Calculations on RuPt4 (I4/mmm) (+0.75% biaxial strain in the (001) plane) with SevenNet-0 (machine-learned potential) yield an energy relative to the unstrained cell of 0.979 meV/atom and a mean in-plane stress, positive in tension of 1.334 GPa.

Calculations on ThAl2 (P6/mmm) with MACE-MPA-0 (machine-learned potential) yield a lowest optical phonon at the zone centre (negative if imaginary) of 142.6 cm⁻¹.

With DFT-r2SCAN, we obtain for TiSi₃O₈ (P3) (at p = 1.5 GPa) a hole mass (harmonic mean over directions) of 1.928 m_e.

Calculations on low quartz (SiO₂) with DFT-PBEsol yield a volume of 13 Å³/atom. In experiments on it, the volume is 12.54 Å³/atom (diffraction).

With DFT-PBE, we obtain for AgCuAl₂ (R3m) a resistivity times mean free path, ρλ (along c) of 10.33 10⁻¹⁶ Ω m².

Calculations on Au₃CuSn₄ (C2/m) (-1% (001) biaxial strain) with PET-OMAD-S (machine-learned potential) yield a volume of 21 Å³/atom.

Calculations on AlNO4 (I-4) with MACE-MPA-0 (machine-learned potential) yield a bulk modulus of 66 GPa.

With TPSS, we obtain for Ru₃Ni (Immm) (at p = 4.5 GPa) a density of states within about 0.2 eV of the Fermi level of 1.070 states/eV per atom and a mean Fermi velocity of 3.572 10⁵ m/s.

Calculations on FeZrO₃ (R3̄) with PBE+U yield a lattice constant a of 5.460 Å and a lattice constant c of 14.23 Å.

Calculations on Li4Ti2PbSiO10 (P-4m2) (on the lattice of Li4Ti2SiGeO10) with DFT-PBEsol yield a hole mass (harmonic mean over directions) of 1.498 m_e.

With optB88-vdW, we obtain for rock-salt HfN (Fm-3m) (-2.4% biaxial strain in the (001) plane) a volume of 11 Å³/atom. When unstrained HfN (Fm-3m) is measured, the volume is 11.53 Å³/atom (diffraction).

Calculations on AsTaF₈ (Cmmm) (at p = 1.5 GPa) with HSE06@PBE yield a calculated band gap of 4.2 eV.

With DFT (LDA), we obtain for HgBi₂TiO₆ (P4mm) a calculated band gap of 1.8 eV.

With DFT-PBE, we obtain for ordered Ba₀.₅Ca₀.₅HfO₃ (P4/mmm) (at p = 9 GPa) a change in volume of -4.971 %.

With vdW-DF-cx, we obtain for Au2BiAlO4 (P-3m1) a mean electron mass of 0.32 m_e.

With DFT-r2SCAN, we obtain for C54 TiSi₂ (Fddd) (at p = 9 GPa) a longest distance from Si to its first shell of neighbours of 2.735 Å and a change in volume of -5.315 %.

With DFT-PBE, we obtain for LiBiHf₂O₆ (C2/m) (-0.8% (001) biaxial strain) a lattice constant a of 10.57 Å, a lattice constant b of 5.664 Å, a lattice constant c of 5.484 Å, a density of 7.260 g/cm³, a mean distance to the nearest neighbour of 2.029 Å and a shortest distance from Hf to its first shell of neighbours of 1.890 Å.

With DFT-PBEsol, we obtain for ordered Mg₀.₇₅Cd₀.₂₅F₂ (Pmmm) an energy of formation of -3.2 eV/atom.

Calculations on ScNbCo₂Sb₂ (R3m) with DFT (LDA) yield a volume of 17 Å³/atom.

Calculations on ordered Cd₀.₅Zn₀.₅Se (P6₃mc) (-3% (0001) biaxial strain) with PET-OMat-S (machine-learned potential) yield a lowest optical phonon at the zone centre (negative if imaginary) of 29.89 cm⁻¹.

Calculations on MoSTe (P63mc) with DFT-PBEsol yield a calculated band gap of 0.3 eV.

Calculations on ordered Al₀.₅In₀.₅CuO₂ (P3̄m1) (-0.8% (0001) biaxial strain) with DFT (LDA) yield a calculated smallest direct gap of 1.316 eV.

With DFT-r2SCAN, we obtain for Li4Ag3VO6 (R3) a largest spin moment on one atom of 0.000 μB.

Calculations on monoclinic ZrO₂ (P2₁/c) (+1% (001) biaxial strain) with rigid-ion Morse (force field) yield a volume of 12 Å³/atom. As measured, unstrained ZrO2 (P21/c) has a volume of 11.70 Å³/atom (diffraction).

Calculations on Li₂MnV₃O₈ (P6₃mc) (sheared by +1.5% between the [11̄00] and [0001] axes) with DFT-PBE yield a mean distance to the nearest neighbour of 1.919 Å, a shortest distance from O to its first shell of neighbours of 1.806 Å and a longest distance from O to its first shell of neighbours of 2.227 Å.

With DFT-PBEsol, we obtain for ordered Mg₀.₅Hg₀.₅S (P4̄m2) (-1.2% (001) biaxial strain) a volume of 24 Å³/atom.

With SevenNet-l3i5 (machine-learned potential), we obtain for Pb₄HgSnSe₆ (P3̄m1) a lowest optical phonon at the zone centre (negative if imaginary) of 20.31 cm⁻¹.

Calculations on alpha-Ta₅Si₃ (I4/mcm) (initial space group I4/mcm) with DFT-PBE yield a density of states within about 0.4 eV of the Fermi level of 0.366 states/eV per atom.

With MACE-MPA-0 (machine-learned potential), we obtain for Ta₃Se₂ (Aem2) a lowest optical phonon at the zone centre (negative if imaginary) of 35.82 cm⁻¹.

With GFN1-xTB (tight binding), we obtain for YGa₅N₆ (Cm) a volume of 13 Å³/atom.

Calculations on Au₂ZnSiS₄ (I4̄2m) (at p = 2 GPa) with DFT-r2SCAN yield a change in volume of -2.367 %.

With WC, we obtain for MnFe₂Ni₉ (P4/mmm) (-1% (001) biaxial strain) a net moment of 1.2 μB/atom.